Task: estimate the LAK result for La6MoO12 (R-3) (at 8 GPa).
Answer: calculated band gap 2.77 eV

Q: What does PBEsol+DMFT give for hexagonal Ni₅Pd (No. 187)?
A: The calculated band gap is 0.00 eV.

Task: estimate the DFT-LDA result for HfNiSi (P4/nmm).
Answer: calculated band gap 0.00 eV

Task: estimate the SCAN0 result for cubic antiperovskite Ca₃GeO (+1.5% uniaxial strain along [001]).
Answer: calculated band gap 1.28 eV
Measurements on Ca3GeO (Imma) find an optical gap of 0.8 eV (from a Tauc plot for a direct gap, at room temperature, by diffuse reflectance, on a pressed powder).

Task: estimate the DD-PBE0+SOC result for monoclinic TiPbO₃ (No. 11) (+3% biaxial strain in the (100) plane, other dimensions held).
Answer: calculated band gap 4.37 eV

Q: What does WC give for tetragonal Ga₃Sc₂La (No. 123)?
A: The calculated band gap is 0.00 eV.

Task: estimate the HSE06 hybrid DFT result for trigonal AlBP₂ (No. 156).
Answer: calculated band gap 1.20 eV

Task: estimate the HISS result for Nb3Au (Pm-3n) (+1.5% biaxial strain in the (111) plane).
Answer: calculated band gap 0.00 eV
Measurements on unstrained Nb3Au (Pm-3n) find a band gap of 0 eV (a metal, no gap).

Q: What does AM05 give for orthorhombic IrV (+2.4% uniaxial strain along [010])?
A: The calculated band gap is 0.00 eV.

Task: estimate the DFT (PBEsol) result for orthorhombic NiIrMnV (No. 47) (+1% uniaxial strain along [100]) (remark: doubtful).
Answer: calculated band gap 0.00 eV

Q: What does DFT (PBEsol) give for B1 CdS (-0.5% uniaxial strain along [110]) (remark: doubtful: the gap is so narrow that the bands may be crossed or inverted)?
A: The calculated band gap is 0.06 eV.
Experiment gives unstrained CdS (greenockite, P63mc) a band gap of 2.4 eV.

Task: estimate the HSE06 hybrid DFT result for orthorhombic PdCoSi₂ (No. 26).
Answer: calculated band gap 0.00 eV